Calculations on rhombohedral Bi2Te3 in R-3m with HSE06+D3 yield a volume of 34.5 Å³/atom. In experiments on Bi2Te3 (R-3m), the volume is 33.87 Å³/atom (diffraction).
With MACE-MPA-0+D3(BJ) (machine-learned potential), we obtain for CuCN in R3m a volume of 16.5 Å³/atom.
Calculations on V12Cu3Ni in I4/mmm with HSE06 yield a volume of 12.6 Å³/atom.
Calculations on TaNb3As2P2 in Cm with r2SCAN+rVV10 yield a volume of 16.7 Å³/atom.